| compound | space group | case | theory | remark | result | lab value |
|---|---|---|---|---|---|---|
| orthorhombic PtBiSe | No. 31 | - | BEEF-vdW | - | cell volume per atom 25.1 Å³/atom | - |
| hexagonal TaZn3 | No. 187 | - | r2SCAN | without LO-TO splitting | maximum zone-center phonon frequency (no LO-TO splitting) 222 1/cm | - |
| SnPtSSe3 | Pm | - | r2SCAN+D3(BJ) | - | harmonic average of the effective mass of holes over crystal directions 0.417 m0; polycrystalline shear modulus in the Voigt-Reuss-Hill approximation 25.41 GPa; VRH-averaged elastic modulus E 63.21 GPa; Poisson's ratio (Voigt–Reuss–Hill average) 0.244 | - |
| rhombohedral zinc aluminum selenide | No. 160 | - | rev-vdW-DF2 | - | calculated energy band gap 0.00 eV | ZnAl2Se4 (I-4): band gap = 3.52 eV (13 K, optical energy gap) |
| α-silver gallium oxide | - | +0.75% biaxial strain in the (0001) plane | MVS | - | effective mass of electrons 0.37 m0 | - |
| orthorhombic dicyanogen | No. 61 | at 0.5 GPa | rev-vdW-DF2 | - | effective mass of electrons 2.18 m0 | - |
| tetragonal Ta2Cu3 | No. 139 | - | PET-OMat-S (machine-learned potential) | - | elastic stiffness coefficient c44 95.81 GPa; Poisson's ratio (Voigt–Reuss–Hill average) 0.394; aggregate compressional wave velocity VP 4.095 km/s; shear sound speed (polycrystalline) 1.715 km/s; Debye temperature from elastic constants 237.3 K | - |
| monoclinic PtFe4Ni3 | No. 5 | +1.5% uniaxial strain along [100] | PBEsol | - | largest Pt–ligand distance in the first coordination shell 2.586 angstrom; strain averaged over the two transverse directions -0.458 % | - |